Calculated properties

When tetragonal MoK$_2$O$_4$ (I$\bar{4}$) is calculated with the learned potential PET-MAD, at its own relaxed structure and not DFT's, the volume V from ML-potential-only geometry optimization is 21.60 Å3/atom, the formation energy after relaxation with a machine-learned potential only is -2.185 eV atom⁻¹ and the ΔE$_{hull}$ from MLFF-only structural relaxation is 104 meV atom⁻¹. We ran DFT (r2SCAN) on triclinic PdAgF$_6$ (P$\bar{1}$) and found that its modulus of rigidity is 15 GPa and its tensile modulus is 40 GPa. We ran DFT (PBE) on tetragonal Ag$_4$Mg$_2$SmPr (P4/mmm) and found that its volume per atom is 22.8 Å3/atom. We ran r2SCAN+rVV10 on tetragonal SrSiN$_2$ (I$\bar{4}$2d) and found that its volumetric mass density is 4.58 g/cm3, its energy relative to competing phases is 52 meV atom⁻¹ and its E$_{coh}$ per atom is 5.49 eV atom⁻¹. When rhombohedral InMn$_2$O$_4$ (R3m) is calculated with r2SCAN+U, the net magnetic moment μ is 0.00 μB per atom. When MnCoSb (P42/mmc) is calculated with DFT (r2SCAN), the net magnetic moment μ is 1.57 μB per atom. As measured, MnCoSb (Fm-3m superstructure of C1b) has a saturation moment per atom of 1.27 μB (stoichiometric bulk sample). When rhombohedral NiLiF$_3$ (R3c) (element: Ni) is calculated with PBEsol+U+V (U and V by linear response), the highest PBEsol+U+V on-site magnetic moment is 1.73 Bohr magnetons. We ran DFT (r2SCAN) on InN and found that its enthalpy of formation is -0.08 eV atom⁻¹. Experimentally, it has a formation enthalpy of -21 kJ/mol (wurtzite, 298 K). We ran hybrid DFT (HSE06) on orthorhombic NaGeCl$_3$ (Pnma) and found that its calculated direct gap E$_g$^dir is 4.77 eV. When tetragonal PbCaTeO$_6$ (P4$_2$nm) is calculated with r2SCAN+rVV10, the net magnetic moment μ is 0.00 μB per atom. When tetragonal BePt$_2$NaAs (I4/mmm) is calculated with r2SCAN+rVV10, the volumetric mass density is 10.41 g/cm3, the E$_{coh}$ per atom is 4.64 eV atom⁻¹ and the DOS at the Fermi level is 0.40 per eV per atom. We ran r2SCAN+U on LiNiFeV2O8 (P-1) and found that its maximum local magnetic moment is 4.02 Bohr magnetons, its saturation magnetisation μ_0M_s is 0.00 T and its FM stabilisation energy against the most favourable competing order is -3 meV per magnetic atom. We ran r2SCAN+U on RbFeCl₃ (No. 15) and found that its volumetric mass density is 3.13 g/cm3 and its energy relative to competing phases is -18 meV atom⁻¹. We ran r2SCAN+D4 on trigonal PtIBr (P3m1) and found that its volumetric mass density is 7.05 g/cm3. When cubic AlNiGe (F$\bar{4}$3m) is calculated with DFT (r2SCAN), the volumetric mass density is 6.02 g/cm3, the energy relative to competing phases is 30 meV atom⁻¹, the E$_{coh}$ per atom is 4.46 eV atom⁻¹ and the DOS at the Fermi level is 0.33 per eV per atom. When tetragonal PbPt$_2$Y$_2$ (P4/mbm) is calculated with DFT (r2SCAN), the volumetric mass density is 11.45 g/cm3, the energy relative to competing phases is -19 meV atom⁻¹, the E$_{coh}$ per atom is 5.62 eV atom⁻¹ and the DOS at the Fermi level is 0.45 per eV per atom. When hexagonal Au$_3$RbS$_2$ (P6$_3$/mmc) is calculated with r2SCAN+rVV10, the enthalpy of formation is -0.37 eV atom⁻¹. When hexagonal NiSrGe (P6$_3$/mmc) is calculated with DFT (r2SCAN), the volume per atom is 22.3 Å3/atom. In the lab, NiSrGe (Pnma) shows a volume of 22.71 Å³/atom (293 K, diffraction). When trigonal Pb$_2$BaF$_6$ (P$\bar{3}$m1) is calculated with DD-r2SCANH with spin-orbit coupling, the calculated E$_g$ is 7.51 eV. When tetragonal CrNaRb$_2$F$_5$ (I4/mmm) is calculated with r2SCAN+U+rVV10, the volumetric mass density is 3.87 g/cm3. We ran DFT (r2SCAN) on Li2MgF4 (I4/mmm) and found that its modulus of rigidity is 44 GPa and its tensile modulus is 110 GPa. We ran r2SCAN+rVV10 on hexagonal RbSbTe$_2$ (P6$_3$/mmc) and found that its volumetric mass density is 5.21 g/cm3, its energy relative to competing phases is -1 meV atom⁻¹ and its E$_{coh}$ per atom is 2.76 eV atom⁻¹. We ran r2SCAN+D4 on SeOBr2 (P21) and found that its enthalpy of formation is -0.35 eV atom⁻¹. Experiment gives SeOBr2 (phase not stated) a formation enthalpy of -140 kJ/mol (298.15 K). We ran DFT (r2SCAN) on tetragonal Co$_4$FeMnTi$_2$ (P4/mmm) (no spin) and found that its enthalpy of formation is 0.13 eV atom⁻¹.